First-principles data

crystal  space group  system  functional  remark  result  experiment
WN (tungsten mononitride)  P-6m2  on the lattice of TaN  PBEsol  -  bulk modulus B_0 319 GPa  unstrained WN (P-6m2): bulk modulus 383 GPa
La5YO9  R3  +2.4% biaxial strain in the (0001) plane  PBEsol  -  electron effective mass m* 1.17 m₀  -
MoN  P63/mmc  -2% biaxial strain in the (0001) plane  MACE-MPA-0 (machine-learned potential)  -  total energy per atom referenced to zero strain 21.76 meV per atom; mean in-plane stress (negative in compression) -18.40 GPa  -
chalcopyrite zinc silicon arsenide  I-42d  -  PBE  without LO-TO splitting  highest phonon wavenumber at q = 0 (without LO–TO splitting) 378 cm-1  -